Computed values

a (001)-oriented rock-salt SnSe surface (film thickness 11.9 Å) was studied in HSE06, where its theoretical min. direct gap equals 0.607 eV. In experiments on bulk SnSe (orthorhombic layered Pmcn, Pnma), the smallest direct gap is 1.05 eV (300 K, polarised white-light reflection/transmission).

Pt was studied in PBE, where its ħω_p (directional average) equals 8.445 eV and its (ρλ)_avg over directions equals 3.589 10⁻¹⁶ Ω m². As measured, Pt (Fm-3m) has a plasma energy of 6.6 eV (300 K, infrared Drude fit).

The neutral point defect V_Al in Al1 As2 In2 Sb1 (No. 44) (supercell of 30 atoms) was studied in PBE (remark: doubtful: the moment doesn't fit the electron count, so bands are partly filled on this k-mesh), where its net μ_spin per cell equals 1.153 μ_B and its largest single-site spin moment (m_max) equals 0.113 μ_B.

The point defect Ni_Mn in Mn (No. 225) (substitution level 1/27) was studied in PET-OMat-S (machine-learned potential), where its substitution energy equals -0.02 eV.

Within PET-MAD-S 1.6 (machine-learned potential), Zr8SiCN6 (C2/m) is found to have a bulk elastic modulus of 202 GPa.

a (100)-oriented Al3 Sn1 surface (No. 139) (film thickness 6.4 Å) was studied in r2SCAN, where its work function equals 4.28 eV.

Within HSE06@PBE, a nanosheet of Mo2 S6 W1 is found to have an E_vac − E_VBM of 6.05 eV.

A nanosheet of In1 Sb1 Se3 (No. 160) (1 layer thick) was studied in PBE+D3(BJ), where its ΔEf equals -0.32 eV/atom.

The (11-20) surface of YScInN3 (P3m1) (10.1 Å film) was studied in PET-OMAD-S (machine-learned potential), where its surface energy equals 2.05 J/m2.

Within PBEsol, FePdSn3Pb (C2) is found to have a ΔEf of -0.12 eV/atom.

A (110)-oriented film of Cu1 O2 Zn1 (~8 Å thick ({110} of the parent tetragonal lattice), outermost Cu replaced by Pb) was studied in HSE03, where its largest single-site spin moment (m_max) equals 0.619 μ_B.

A nanosheet of Ge2 S1 Se1 (No. 11) (2 layers thick) was studied in GLLB-SC, where its hole effective mass (harmonic mean over directions) equals 0.353 m₀.

NiAl2O4 (Fd-3m) was studied in PBEsol, where its largest single-site spin moment (m_max) equals 1.562 μ_B.

Within PBE+D3(BJ), Mo1 S1 Se3 W1 (No. 8) (remark: doubtful) is found to have an average electron effective mass of 0.53 m₀.

Al4 As3 B1 Sb2 (No. 44) was studied in LDA (remark: doubtful: it includes the strain energy of another functional's geometry), where its mixing enthalpy with respect to Imm2 Al4BSb5 and Imm2 Al4BAs5 equals 33.74 meV per atom.

The neutral point defect V_Se (site 3 of 4) in a sheet of Ge1 Sb2 Se4 (supercell of 28 atoms) was studied in rev-vdW-DF2, where its thickness between the outermost atoms equals 10.45 Å, its average outward displacement of the defect's nearest neighbors equals -0.153 Å and its largest displacement of a host atom equals 0.335 Å.